Relaxed structures from a DFT study of Ca on B's site in BN (F-43m)

They can include metastable forms and reference structures, such as a clean host or a free molecule. Learned potentials proposed many of the starting structures, and made any amorphous part.

A periodic cell (B63CaN64, charge +2, net moment 1 μB), relaxed in DD-RSH-CAM with forces of up to 0.12 eV/Å left:
128
Lattice="-7.2194 0 7.2194 0 7.2194 7.2194 -7.2194 7.2194 0" pbc="T T T"
B -3.598 3.596 0.004
Ca -7.112 7.102 0.15
B -5.409 3.6 1.811
B -1.812 3.617 1.804
B -3.601 5.407 1.811
N -2.711 2.71 2.701
N -4.516 4.515 2.701
N -6.331 6.329 2.691
N -8.12 8.118 2.692
B -3.616 0.018 3.607
B -1.819 1.818 3.612
B -7.216 3.596 3.623
B -3.612 3.611 3.607
B -0.019 3.614 3.607
B -9.034 5.407 3.636
B -5.407 5.406 3.617
B -1.812 5.415 3.601
B -7.225 7.224 3.619
B -3.598 7.215 3.622
B -5.409 9.032 3.635
N -4.515 2.711 4.505
N -6.318 4.515 4.506
N -2.712 4.514 4.505
N -8.126 6.319 4.508
N -4.516 6.317 4.506
N -9.93 8.127 4.506
N -6.32 8.124 4.508
N -8.128 9.929 4.506
B -3.607 1.818 5.401
B -9.024 3.612 5.415
B -5.415 3.617 5.407
B -1.819 3.606 5.401
B -10.806 5.408 5.407
B -7.219 5.416 5.417
B -3.619 5.414 5.407
B -9.024 7.224 5.414
B -5.418 7.217 5.417
B -7.226 9.023 5.414
B -3.614 9.023 5.415
B -5.41 10.804 5.407
N -6.318 2.714 6.316
N -8.123 4.514 6.314
N -4.516 4.515 6.309
N -9.928 6.319 6.312
N -6.32 6.319 6.313
N -2.715 6.317 6.316
N -11.739 8.123 6.314
N -8.125 8.124 6.311
N -4.516 8.121 6.314
N -9.93 9.929 6.308
N -6.321 9.927 6.312
N -8.124 11.739 6.315
B -5.356 1.887 7.202
B -7.219 3.621 7.218
B -3.615 3.613 7.201
B -9.021 5.416 7.22
B -5.42 5.418 7.215
B -1.89 5.355 7.204
B -10.817 7.226 7.213
B -7.222 7.22 7.218
B -3.623 7.217 7.218
B -9.024 9.023 7.213
B -5.418 9.02 7.22
B -7.227 10.816 7.213
N -8.118 2.712 8.117
N -9.93 4.514 8.119
N -6.317 4.517 8.12
N -11.741 6.329 8.108
N -8.124 6.319 8.117
N -4.518 6.316 8.12
N -9.928 8.125 8.117
N -6.32 8.123 8.117
N -2.714 8.117 8.117
N -8.126 9.927 8.117
N -4.516 9.929 8.119
N -11.698 9.964 8.129
N -9.967 11.696 8.13
N -6.33 11.741 8.108
N -13.271 8.413 8.367
N -8.419 13.269 8.373
B -5.412 3.638 9.029
B -7.224 5.419 9.019
B -3.64 5.41 9.029
B -9.022 7.218 9.022
B -5.42 7.223 9.019
B -10.804 9.033 9.031
B -7.219 9.02 9.022
B -3.618 9.03 9.023
B -9.034 10.802 9.032
B -7.231 1.888 9.078
B -12.555 7.232 9.096
B -1.891 7.23 9.08
B -7.235 12.554 9.098
N -8.128 4.514 9.921
N -9.93 6.316 9.921
N -6.318 6.316 9.919
N -8.123 8.122 9.921
N -4.516 8.127 9.921
N -9.925 9.923 9.927
N -6.318 9.929 9.921
N -11.734 11.732 9.925
N -11.696 8.132 9.96
N -13.53 9.963 9.958
N -8.134 11.694 9.961
N -9.966 13.527 9.96
B -5.413 5.411 10.802
B -7.22 7.219 10.817
B -9.025 9.023 10.826
B -5.416 9.031 10.82
B -10.828 10.826 10.832
N -8.121 6.318 11.722
N -9.949 8.121 11.708
N -6.319 8.12 11.721
N -11.73 9.925 11.732
N -8.122 9.947 11.709
N -13.529 11.701 11.696
N -9.926 11.728 11.732
N -11.702 13.527 11.695
B -7.237 5.361 12.554
B -5.361 7.238 12.554
B -9.048 7.254 12.608
B -7.255 9.047 12.608
N -13.288 13.292 13.255
N -8.253 8.252 13.397
N -9.947 9.946 13.535
N -11.699 11.698 13.523
B -9.047 9.045 14.4
B -12.561 12.561 14.427
